Calculations on Ca2InGaN2 (P4mm) with SG4 yield an energy of formation of -0.63 eV/atom. Calculations on Fe4VTi3 (P4/mmm, #123) with DFT-PBEsol yield an energy of formation of -0.39 eV/atom. When Na2O (Fm-3m) is measured, the formation enthalpy is -414.8 kJ/mol (298 K). Calculations on sodium oxide (I4_1/amd, #141) with RPA@r2SCAN yield an energy of formation of -1.18 eV/atom. Calculations on AlScBa3O6 (Cmmm, #65) with SevenNet-l3i5 (machine-learned potential) yield an energy of formation of -2.90 eV/atom. With DFT-PBEsol, we obtain for TaLiO2 (P-6m2, #187) an energy of formation of -1.87 eV/atom. With DFT-PBEsol, we obtain for CuPbAsS4 (C2, #5) an energy of formation of -0.18 eV/atom. With DFT-PBEsol, we obtain for RbTlIn2Cl4 (P2/m) an energy of formation of -1.10 eV/atom. Calculations on Al2PtRh (P4/mmm, #123) with vdW-DF yield an energy of formation of -0.99 eV/atom. With DFT-PBEsol, we obtain for InLuCs2I6 (P4/mmm, #123) an energy of formation of -1.34 eV/atom. Calculations on beta-silver orthovanadate with DFT (r2SCAN) yield an energy of formation of -1.23 eV/atom. With BEEF-vdW, we obtain for GeRhF6 (R-3, #148) (remark: doubtful: it includes the strain energy of another functional's geometry) an energy of formation of -1.93 eV/atom. With MACE-MPA-0 (machine-learned potential), we obtain for Ag3InAl2Se6 (I212121) an energy of formation of -0.57 eV/atom. With r2SCAN+SOC, we obtain for Pb2Zr3HfAs2 (P3m1, #156) an energy of formation of -0.78 eV/atom. Calculations on InCo2Y2 (P4/mbm, #127) with DFT-PBEsol yield an energy of formation of -0.29 eV/atom. Calculations on chalcopyrite lithium indium telluride with r2SCAN+D3(BJ)-ATM yield an energy of formation of -0.77 eV/atom. With BEEF-vdW, we obtain for AlPt5 (P4/mmm, #123) (remark: doubtful: it includes the strain energy of another functional's geometry) an energy of formation of -0.36 eV/atom. With DFT (LDA), we obtain for Ag8Ge (I4/mmm, #139) an energy of formation of 0.03 eV/atom. Calculations on Mn2Ba3O3S4 (P6_3, #173) with hybrid DFT (HSE06) yield an energy of formation of -1.82 eV/atom. With MACE-MPA-0 (machine-learned potential), we obtain for Hg3Ti9CN2 (P-3m1, #164) an energy of formation of -0.71 eV/atom. With hybrid DFT (HSE06), we obtain for In2Li2YCa (P-3m1, #164) an energy of formation of -0.40 eV/atom. Calculations on AgCuY2Se4 (Pm, #6) with optB86b-vdW (remark: doubtful: it includes the strain energy of another functional's geometry) yield an energy of formation of -1.22 eV/atom. Calculations on Ag2PdSe2 (Immm) with DFT (r2SCAN) yield an energy of formation of -0.13 eV/atom. With r2SCAN+SOC, we obtain for W3TaS4Se4 (Imm2, #44) (remark: doubtful: it includes the strain energy of another functional's geometry) an energy of formation of -0.81 eV/atom. When AlCo2Mn (alloy, Pm-3m) is measured, the formation enthalpy is -110.4 kJ/mol (298 K, high-temperature direct synthesis calorimetry). Calculations on AlCo2Mn (P4/mmm, #123) with PET-OMat-S (machine-learned potential) yield an energy of formation of -0.35 eV/atom.